compound; symmetry; case; functional; result; experimental value
pyrite-type RuO2; -; (001)-oriented surface, 4.8 Å film; GGA-PBEsol; density of states within about 0.2 eV of the Fermi level 0.586 states/eV per atom; -
PdPtSbSn; P3m1; (11-20) surface, 6.2 Å film; GGA-PBEsol; density of states within about 0.2 eV of the Fermi level 0.474 states/eV per atom; -
In4GaAs5; Cm; -; PET-MAD-S 1.6+D3(BJ) (machine-learned potential); volume 27 Å³/atom; -
GeS2; -; Ga_{Ge} in a sheet, 8.33% Ga; GGA-PBEsol; "height between the outermost atoms 2.961 Å; mean distance from the doped site to its 4 nearest neighbours 2.307 Å; change in area per atom -0.442 %"; -
ThAgPO; P4/nmm; -; r²SCAN; "lattice constant a 3.973 Å; lattice constant c 8.843 Å"; a = 3.966, c = 8.786 Å
sulvanite Cu3NbS4; P-43m; -; GGA-PBEsol; lattice constant a 5.425 Å; a = 5.501 Å (powder XRD)
La5Sb3; P63/mcm; Zr substituting for La (8-fold site), 1 in 20; LDA; density of states within about 0.4 eV of the Fermi level 1.018 states/eV per atom; -
SnSi5C6; Cm; B_{C} (site 5 of 6), 16.7% B; GGA-PBE; "calculated widest gap near the Fermi level 0.799 eV; calculated gap between filled and empty levels 0.000 eV"; -